Formula  Space group  System  Theory  Remark  Result  observed
SnCaS₃  Pm-3m  at 12 GPa  GGA-PBEsol  -  atomic volume 21.2 Å³/atom  -
AgSr₂O₂I  R-3m  -  WC  -  atomic volume 24.1 Å³/atom  -
ordered InP₀.₅As₀.₅  P3m1  -  GGA-PBEsol  -  atomic volume 21.8 Å³/atom  -
Al₂GaIn₃Sb₅P  Cm  -  PET-MAD-S 1.6 (machine-learned potential)  -  Debye temperature from elastic wave velocities 238.1 K  -
TaMoS₂Se₂  P-6m2  on the lattice of MoVS2Se2  SCAN  -  density of states within about 0.2 eV of the Fermi energy 0.475 states/eV per atom  -
Cu3Au-type Pt₃Cr  -  -  GGA-PBEsol  -  unit cell dimension a 3.860 Å; volumetric mass density 18.40 g/cc; nearest-neighbor distance averaged over all atoms 2.729 Å; shortest Pt–neighbor distance in the first coordination shell 2.729 Å; maximum first-shell bond length around platinum 2.729 Å  a = 3.874 Å (quoted Cr-Cr distance along the cube edge)
Mo₅Al  Cmmm  +1.5% biaxial strain in the (010) plane  GGA-PBEsol  -  atomic volume 15.4 Å³/atom  -
γ-Ge₃N₄  Fd-3m  -  PBEsol+D3  -  atomic volume 9.9 Å³/atom  -
Ga₆Pd  P4/mmm  -  SevenNet-l3i5 (machine-learned potential)  doubtful: it relaxed to a cell whose proportions differ from the given one's by over 8%  atomic volume 18.5 Å³/atom  -
NiAu₅Sb  P4/mmm  on the lattice of Au5NiAs  r²SCAN  -  density of states within about 0.2 eV of the Fermi energy 0.449 states/eV per atom; G_VRH 31.85 GPa; VRH Young's modulus 89.56 GPa; elastic stiffness c11 189.2 GPa; elastic stiffness c12 125.3 GPa; elastic stiffness c13 153.8 GPa  -
VAlMg₂O₆  R3  -  HSE  -  CBM effective mass 2.19 mₑ  -
PbFCl-type LaSF  -  +0.5% biaxial strain in the (001) plane  GGA-PBEsol  -  directionally averaged hole effective mass (harmonic mean) 1.070 mₑ; strain-induced change in total energy 0.437 meV per atom; average in-plane normal stress (+ tensile, − compressive) 0.758 GPa  -
Rh₈Fe₂NbZrMg₄  I4/mmm  -  PET-OMat-S (machine-learned potential)  -  ΔH_f -0.47 eV atom⁻¹  -
ordered Cd₀.₆Hg₀.₄Se₀.₈Te₀.₂  Imm2  -  LDA  -  atomic volume 28.7 Å³/atom  -
Pt₄Co₂Cu₂Fe  Cm  -  LDA  doubtful: it includes the strain energy of another functional's geometry  ΔH_f -0.01 eV atom⁻¹  -
NiIrCoTa  Pmmm  -  LDA  without LO-TO splitting  highest optical phonon frequency at Γ 263 cm-1  -
La2YNi9  R-3m  +3.38% shear strain between [0001] and [1-100]  vdW-DF-C09  -  density of states within about 0.4 eV of the Fermi energy 1.000 states/eV per atom  -
Al₄Au₂Sc₃  C2/m  -  r²SCAN-L  doubtful: it includes the strain energy of another functional's geometry  ΔH_f -0.63 eV atom⁻¹  -
OsPbF₆  R-3  -  WC  -  density of states within about 0.2 eV of the Fermi energy 0.878 states/eV per atom; spin polarisation of the electronic states near the Fermi level -100 %; largest on-site spin moment 1.440 μ_B  -
InTi₂Hf₂  Pmmm  -1% biaxial strain in the (001) plane  HLE17  -  theoretical electronic band gap 0.00 eV  -
MnLiCs₂Cl₆  Fm-3m  -  SevenNet-l3i5 (machine-learned potential)  without LO-TO splitting  highest optical phonon frequency at Γ 308 cm-1  -
Sn₃Pd₂Ni₆Sb  Pmm2  +0.5% uniaxial strain along [001]  r²SCAN+rVV10  -  density of states within about 0.4 eV of the Fermi energy 0.612 states/eV per atom; strain-induced change in total energy 0.191 meV per atom; stress along the uniaxial loading direction (positive for tension) 0.720 GPa  -
CoAu₂GeS₄  Pmn2₁  spins ferromagnetic  r²SCAN  -  net magnetic moment μ 0.38 μ_B/atom  -
AlRu₇  Fm-3m  -  optB86b-vdW  -  atomic volume 13.7 Å³/atom  -